formula	space group	system	functional	remark	volume per atom [Å3/atom]	measured
monoclinic IrCoSi₂	P2₁, no. 4	ε_[100] = -1%, uniaxial	DFT (PBEsol)	-	12	-
rhombohedral ordered Si₂.₅Sn₀.₅C₂	R3m, no. 160	pressure: 20 GPa	GFN1-xTB (tight binding)	-	12	-
6H-BaTiO₃	-	ε_[11̄00] = +2%, uniaxial	DFT (r2SCAN)	-	13	unstrained BaTiO3 (P63/mmc): volume 13.21 Å³/atom (296 K, diffraction)
orthorhombic K₂Zn₂Cr₂O₇	Pnn2, no. 34	-	PBE+U	-	18	-
Co4InGe3	R3	-	MACE-MPA-0 (machine-learned potential)	-	13	-
tetragonal ordered Mg₀.₅Cd₀.₅SnSb₂	I4̄, no. 82	-	DFT (PBEsol)	-	34	-
trigonal BaSrCaMgSi₂O₈	P3m1, no. 156	ε_[0001] = +1.5%, uniaxial	DFT (PBE)	-	13	-
monoclinic Ga₅AlP₆	Cm, no. 8	-	GFN1-xTB (tight binding)	-	22	-
KAlZr2O6	Amm2	started as Amm2	MACE-MPA-0 (machine-learned potential)	-	19	-
monoclinic Pt₂CoNi₂Al₅	C2/m, no. 12	ε_[010] = +0.8%, uniaxial	PET-OMat-S (machine-learned potential)	-	13	-
monoclinic PbSn₃O₄	Cm, no. 8	-	DFT-LDA	-	17	-
orthorhombic NbTi₃Si₈	Pmm2, no. 25	-	PET-OMAD-S (machine-learned potential)	-	14	-
orthorhombic PdAuSn₈	C222, no. 21	(100) plane strained biaxially by +3%	DFT (PBE)	-	26	-
monoclinic ordered GeS₀.₂₅Se₀.₂₅Te₀.₅	Pm, no. 6	-	DFT-LDA	-	24	-
orthorhombic TiIr₃Al₈	Cmmm, no. 65	-	DFT (PBEsol)	-	18	-
rhombohedral AgNiO₂	R3̄m, no. 166	pressure: 5 GPa	DFT (PBE)	-	11	AgNiO2 (R-3m) at ambient pressure: volume 11.45 Å³/atom (diffraction)
trigonal WTa₃Se₂Te₆	P3m1, no. 156	-	rVV10	-	27	-
tetragonal ordered Sn₀.₂₅Ge₀.₇₅Se₀.₇₅Te₀.₂₅	P4/mmm, no. 123	-	DFT (PBEsol)	-	24	-
SiGe	P63/mmc	-	DFT (PBE)	-	19	-
hexagonal Li₃N	P6/mmm, no. 191	(0001) plane strained biaxially by +2%	DFT (PBE)	-	11	unstrained Li3N (P6/mmm): volume 11.36 Å³/atom (diffraction)
hcp Ru	P63/mmc	-0.75% biaxial strain in the (10-10) plane	DFT (PBEsol)	-	13	unstrained Ru (P63/mmc): volume 13.57 Å³/atom (diffraction)
Cs2Li2SiO4	P-1	-1.2% biaxial strain in the (100) plane	PET-OMat-S+D3(BJ) (machine-learned potential)	-	16	-
monoclinic Cd₃SeTe₂	C2, no. 5	(001) plane strained biaxially by -1.5%	DFT (PBEsol)	-	28	-
trigonal ordered Cd₀.₅Zn₀.₅Se	P3m1, no. 156	-	CHGNet 0.3.0 (machine-learned potential)	-	27	-
Nb2WMo	Cmm2	+1.6% uniaxial strain along [100]	DFT (PBE)	-	17	-
cubic LaTiPt₂	Fm3̄m, no. 225	-	MACE-MPA-0 (machine-learned potential)	not the ground state	20	-
PtNi3Si4	R3	at 3 GPa	PET-OMAD-S (machine-learned potential)	-	12	-
orthorhombic Co₂Pd	Immm, no. 71	-	MEAM (force field)	-	12	-
WO3	Pm-3m	+0.5% biaxial strain in the (001) plane	AM05	-	14	unstrained WO3 (P21/c): volume 13.24 Å³/atom (diffraction)
Co2PtPd	Pmmm	+1.5% biaxial strain in the (001) plane	EAM (force field)	-	13	-
orthorhombic Ba₂In₂O₅	Ima2, no. 46	ε_[100] = -0.75%, uniaxial	DFT (PBEsol)	-	17	unstrained Ba2In2O5 (Ima2): volume 16.97 Å³/atom (diffraction)
cubic Ce	Fm3̄m, no. 225	C2/m starting geometry	DFT-LDA	-	23	Ce (P63/mmc): volume 34.38 Å³/atom (diffraction)